Computed values

## intermetallic Ta2FeMo2Ni (C2/m)
GGA-PBEsol results
density of states within about 0.4 eV of the Fermi level: 1.018 states/eV per atom
shear modulus (Hill average): 95.96 GPa
Young's modulus (Hill average): 255.6 GPa
highest zone-centre vibration of the computed cell: 343.7 cm⁻¹
energy of mixing from Ta2Fe3Ni and Ta2Mo3Ni in the R-3m structure: 16.66 meV/atom
Poisson's ratio (Hill average): 0.332

## intermetallic TiAg (P-6m2), (1+1) SL
EAM (force field) results
volume: 18 Å³/atom
expt.: TiAg (P4/mmm): volume = 17.17 Å³/atom (diffraction)

## intermetallic Mo3Ru (P2/m), keeping the Mo3Ag lattice
MGGAC results
density of states within about 0.2 eV of the Fermi level: 1.086 states/eV per atom
mean Fermi velocity: 4.040 10⁵ m/s

## Pb2RbCsSTe2 (Cm), +3.6% [001]/[010] shear strain
r²SCAN results
calculated band gap: 1.2 eV

## WRu3Al2 (P4/mmm), +1% biaxial strain in the (100) plane
HISS results
remark: without LO-TO splitting
highest zone-center phonon: 391 cm-1

## zirconium disulphide (R-3m)
r²SCAN+D3(BJ) results
lowest optical phonon at the zone centre (negative if imaginary): 20.70 cm⁻¹

## SrAg2Se2 (strontium silver selenide) (P-3m1)
SCAN results
volume: 25 Å³/atom

## Ru4Ca2Sr2SiGe3 (I4mm), (001) plane strained biaxially by +0.8%
GGA-PBEsol results
volume: 21 Å³/atom

## Ca3MgO4 (Cmmm), +0.8% uniaxial strain along [001]
r²SCAN+D3(BJ) results
volume: 13 Å³/atom

## intermetallic LiBaBi (P63/mmc)
PET-MAD-S 1.6 (machine-learned potential) results
remark: without LO-TO splitting
highest zone-center phonon: 308 cm-1

## CuIn4AlTe8 (P-42m)
LDA results
remark: without LO-TO splitting
highest zone-center phonon: 314 cm-1

## CsTlIn2I4 (cesium thallium indium iodide) (P2/m)
GGA-PBEsol results
bulk modulus: 16 GPa

## Cd2Si2PSbAs2 (C2), +2% uniaxial strain parallel to [010]
r²SCAN+D4+SOC results
volume: 25 Å³/atom

## AlB3P2As2 (P3m1)
WC+SOC results
calculated band gap: 0.0 eV

## BaPdO3 (barium palladium oxide) (C2/m)
WC results
calculated band gap: 1.4 eV

## intermetallic Cu2AgZn (P4/mmm)
r²SCAN+D3(BJ)-ATM results
density of states within about 0.2 eV of the Fermi level: 0.268 states/eV per atom
mean Fermi velocity: 10.95 10⁵ m/s

## Y4AsP2Se (P2/m), (001) plane strained biaxially by +0.75%
PET-OMat-S (machine-learned potential) results
energy relative to the unstrained cell: 1.156 meV/atom
mean in-plane stress, positive in tension: 1.041 GPa

## ordered Cd0.75Zn0.25S (R3m)
r²SCAN results
volume: 24 Å³/atom

## CsKNa2S2 (cesium potassium sodium sulfide) (P4mm)
DD-RSH-CAM results
calculated smallest direct gap: 4.338 eV

## Al3InP2SbAs (Amm2), external pressure of 4.5 GPa
SG4 results
calculated band gap: 0.0 eV

## NiAs-type SnAu
r²SCAN results
lattice constant a: 4.358 Å
lattice constant c: 5.582 Å
density: 11.42 g/cm³
mean distance to the nearest neighbour: 2.834 Å
shortest distance from Au to its first shell of neighbours: 2.791 Å
longest distance from Au to its first shell of neighbours: 2.877 Å
expt.: a = 4.323, c = 5.523 Å (NiAs (B8) type, powder, X-ray diffraction), density = 11.74 g/cm³ (δ, NiAs type)

## LiYRhAs (lithium yttrium rhodium arsenide) (F-43m)
PBEsol on HSE06 bands with spin–orbit coupling results
hole mobility at 300 K (mean over directions): 170.7 cm²/(V s)

## Si6GeCSn4 (C2)
GGA-PBEsol results
formation energy: 0.3 eV/atom

## Cd3PbS4 (cadmium lead sulfide) (Pm-3m)
r²SCAN results
volume: 22 Å³/atom

## C54 Al2Ru, external pressure of 8 GPa
revTPSS results
remark: doubtful: the gap is so narrow that the bands may be crossed or inverted
calculated band gap: 0.1 eV
expt.: Al2Ru (Fddd) at ambient pressure: band gap = 0.3 eV (polycrystal, 95% dense, Arrhenius fit of resistivity above 500 K)

## HfTaCu (P4/mmm)
PET-OMat-S (machine-learned potential) results
bulk modulus: 144 GPa

## Zn2SrSi2N (Fmmm)
vdW-DF3-opt1 results
volume: 17 Å³/atom

## wurtzite GaN (P63mc)
HSE results
lowest optical phonon at the zone centre (negative if imaginary): 144.9 cm⁻¹

## LaRhP (lanthanum rhodium phosphide) (P63/mmc)
LDA results
calculated band gap: 0.0 eV
expt.: LaRhP (phase not stated): band gap = 0 eV (a metal, no gap)

## intermetallic Nb6AlBi (Pm-3)
GGA-PBEsol results
remark: without LO-TO splitting
highest zone-center phonon: 272 cm-1

## BaSr3Mg2Sb3As (Cm)
GGA-PBEsol results
volume: 33 Å³/atom

## Ti3NbPd8 (Immm)
GGA-PBEsol results
density of states within about 0.4 eV of the Fermi level: 0.580 states/eV per atom
highest zone-centre vibration of the computed cell: 244.7 cm⁻¹